Simulation summary

| Compound | Space group | System | Method | Remark | Result |
|---|---|---|---|---|---|
| potassium-doped SnSe with a dopant concentration of 10^19 cm⁻³, annealed at 275 °C after growth at 400 °C, an anion share of 1 and a hydrogen partial pressure of 10^−2.5 bar | - | - | Our DFT code (r2SCAN) | in holes, at the solubility limit | common logarithm of the doping limit per cubic centimetre 19.74 |
| Al2O3: α-Al2O3 with 1 Hf and 1 Mg added, and 3 Al removed, in charge state −1, structure ec9b35 | - | - | r²SCAN | - | E − E_initial -0.71 eV |
| Cs2CdP2O7 | Pnma | ion: Mn2+ | a hybrid's calculation of manganese's light (HSE06 ΔSCF on r2SCAN+U's structure, scaled to measurement) | - | Mn²⁺ photoluminescence (PL) energy 2.03 eV |
| CoRhO2(OH)2 | C2/m | (100) surface, no spin | r2SCAN+rVV10 | - | ionisation energy 4.08 eV |
| As2TeS2 | P21/c | - | r2SCAN+rVV10 | - | theoretical density 4.38 g/cm³; energy relative to competing phases 10 meV/atom; cohesive energy 3.08 eV per atom |
| chalcopyrite BeCN2 | - | - | HSE06 | - | calculated smallest direct band-gap energy Eg,dir 5.18 eV |
| AgAl5S8 | F-43m | - | r2SCAN+rVV10 | - | cell volume per atom 18.4 Å³/atom |
| GdIBrCl | P-1 | - | r2SCAN+D4 | - | largest atom-resolved magnetic moment 6.95 μ_B; Js 0.00 T; energy by which FM order is favored over the best competing order -2 meV per magnetic atom |
| Ca center in Al6Ga30N36 | - | - | VASP (PBE+U) | - | trap energy ET − EV 0.7997 eV; log10 of the capture coefficient for holes -5.93 cm³/s; temperature of the DLTS peak maximum 349 K; radiative capture coefficient for electrons 0.165 10⁻¹³ cm³/s |
| Si: the Si(001) surface with 2 P and 2 H added, structure fa1320 | - | - | Our DFT code (PBEsol) | - | E − E_initial 0.15 eV |
| IrAuBe2 | Fm-3m | - | a learned potential, on a structure that the potential relaxed and DFT didn't | - | V_MLIP (MLIP-relaxed geometry, not DFT-relaxed) 11.33 Å³/atom; MLFF formation energy E_form of the MLFF-optimised structure without DFT re-optimisation -0.333 eV per atom; MLIP energy above competing phases (MLIP-relaxed structure, no DFT relaxation) 121 meV/atom |
| MgAl2Se4(0001) slab | R-3m | - | HSE06, with the vacuum from r2SCAN+rVV10 | - | ionization energy of the lowest-energy surface (HSE06) 5.48 eV; electron affinity (EA) from the HSE06 hybrid functional 3.23 eV |
| Pt9Au | C2/m | - | r2SCAN+rVV10 | - | formation energy from the elements 0.02 eV per atom |
| Mg3Zr | Fm-3m | - | r²SCAN | - | cell volume per atom 21.6 Å³/atom |
| Ru3Sn on Ru(0001) at 200 °C and 100 Pa | - | - | Our DFT code (PBE) | counted from water less hydrogen | energy of adsorbed oxygen 0.16 eV |
| Gd4RuP3 | Pm-3m | - | r²SCAN | the magnetic order is undecided | largest atom-resolved magnetic moment 7.01 μ_B; Js 1.72 T; Fermi-level spin polarization magnitude 45 % |